First-principles data

| Formula | Symmetry | System | observed | Functional | Remark | Result |
|---|---|---|---|---|---|---|
| C49 TiSi2 | Cmcm | gallium substitutional on silicon (Ga_Si) (12-fold site), 25% Ga | - | LDA | - | electronic density of states near the Fermi level (within about 0.4 eV) 0.332 states/eV per atom |
| BaTiO3 | Pmm2 | under -1% of biaxial strain in the (100) plane | - | PBEsol | - | lattice constant a 3.916 Å; unit cell dimension b 3.982 Å; lattice parameter c 4.003 Å |
| ThAs | Fm-3m | - | volume 26.62 Å³/atom (diffraction) | r²SCAN | - | atomic volume 27 Å^3/atom |
| Ga2AlPAs2 | Cm | - | - | PBEsol+D3(BJ) | - | reciprocal of the direction-averaged inverse hole effective mass 0.198 mₑ |
| β-Si3N4 | - | neutral silicon vacancy (V_Si), 28-atom cell, N-rich | - | r2SCAN+D4 | doubtful: it includes the strain energy of another functional's geometry | formation enthalpy 9.1 eV |
| TiMo3S4Se4 | Pmm2 | neutral selenium vacancy (V_Se) (next to 1 Mo and 2 Ti), 24-atom cell, from the pure elements | - | LDA | doubtful: it includes the strain energy of another functional's geometry | formation enthalpy 2.0 eV |
| Ga2Al3Sb5 | C2 | (100) surface, 9.7 Å film | - | r2SCAN+rVV10 | - | E_vac − E_VBM 4.7 eV |
| In3Al3SbP2As3 | P31m | (10-10) surface, 12.4 Å film | - | r²SCAN | - | computed energy band gap 1.5 eV |
| InGa2AsP2 | P4mm | - | - | PBE+D4 | - | electronic density of states near the Fermi level (within about 0.4 eV) 0.368 states/eV per atom |
| GeSSe | Pc | - | - | LDA | - | E_form -0.3 eV per atom |
| In3PAs2 | P3m1 | (11-20) surface, 8.5 Å film | - | HSEsol | - | CBM depth below vacuum 3.8 eV |
| Sc3Al2N5 | C2/m | (100) surface, 13.2 Å film | - | PBE | - | E_vac − E_VBM 3.7 eV |
| InGaSSe | R3m | - | - | SevenNet-0+D3(BJ) (machine-learned potential) | - | bulk modulus K 32 GPa |
| ZnSiO3 | C2/m | (100) surface, 11.8 Å film | - | LDA | - | CBM depth below vacuum 5.2 eV |
| Ge3Si | P-4m2 | (100) surface, 13.9 Å film, hydrogen-capped | - | r²SCAN | - | E_vac − E_VBM 4.5 eV |
| Ge2SSe | Pmc21 | sheet, 1 layer | - | HSE06@PBE | - | CBM depth below vacuum 3.1 eV |